Computed values

Zn2BaN2 (space group I4/mcm, tetragonal) by DFT-HSE06 => mean atomic volume 17.5 Å³/atom
Zn2Ir3Ge (space group P4/nmm, tetragonal) by DFT-r2SCAN => mean atomic volume 13.6 Å³/atom
NbCl4 (niobium tetrachloride) (space group C2/m, monoclinic) by r²SCAN+rVV10 => mean atomic volume 24.3 Å³/atom [expt.: volume = 24.57 Å³/atom (diffraction)]
BiCdCs (space group P213, cubic) by DFT-PBE => mean atomic volume 44.8 Å³/atom
Bi4Pd5Dy4 (space group P-43m, cubic) by DFT-r2SCAN => mean atomic volume 23.5 Å³/atom
BeP2O4F4 (space group C2/c, monoclinic) by DFT-r2SCAN => mean atomic volume 13.4 Å³/atom
Cu3RbCl4 (space group I222, orthorhombic) by DFT-r2SCAN => mean atomic volume 24.9 Å³/atom
RaGe(BO3)2 (space group R-3) by DFT-r2SCAN => mean atomic volume 12.2 Å³/atom
Al2CuNiSi2 (space group R-3m, rhombohedral) by DFT-r2SCAN => mean atomic volume 14.1 Å³/atom
phase III potassium nitrate by r²SCAN+rVV10 => mean atomic volume 14.2 Å³/atom [expt.: volume = 15.04 Å³/atom (123 K, diffraction)]
TaTiSmO6 (space group Pna21, orthorhombic) by DFT-r2SCAN => mean atomic volume 12.0 Å³/atom
Cu2Ti2SiP (space group Pmc21, orthorhombic) by DFT-r2SCAN => mean atomic volume 13.3 Å³/atom
fcc MoH by DFT-r2SCAN => mean atomic volume 8.8 Å³/atom
CuOsZr4 (space group I422, tetragonal) by DFT-r2SCAN => mean atomic volume 19.6 Å³/atom
AlBaKF6 (space group F-43m, cubic) by DFT-r2SCAN => mean atomic volume 14.4 Å³/atom
Zn4SrO5 (space group Amm2, orthorhombic) by DFT-HSE06 => mean atomic volume 12.8 Å³/atom